| Compound | Space group | System | Functional | Remark | Result | observed |
|---|---|---|---|---|---|---|
| beta-V₂Mn₂O₇ | - | neutral vanadium-site vacancy (v_V), 33 atoms per supercell | GGA-PBE | not the ground state | mean radial displacement of the defect's first coordination shell (positive outward) 0.297 Å; maximum displacement of a host atom from its unrelaxed position 0.992 Å | - |
| Si4Ge3C | P-43m | neutral Ge vacancy, 32-atom cell, from the pure elements | GGA-PBE | - | energy of formation 1.80 eV | - |
| Y₂C electride | R3̄m | (112̄0) face, 7.1 Å thick | r²SCAN+rVV10 | - | WF 2.92 eV | Y2C (R-3m): work function = 2.9 eV (polycrystal, photoelectron spectroscopy) |
| Al₄Ga₃InN₈ | Pm | - | GGA-PBEsol | - | a-axis lattice constant 5.526 Å; unit-cell edge length b 3.186 Å; c-axis length 10.34 Å | - |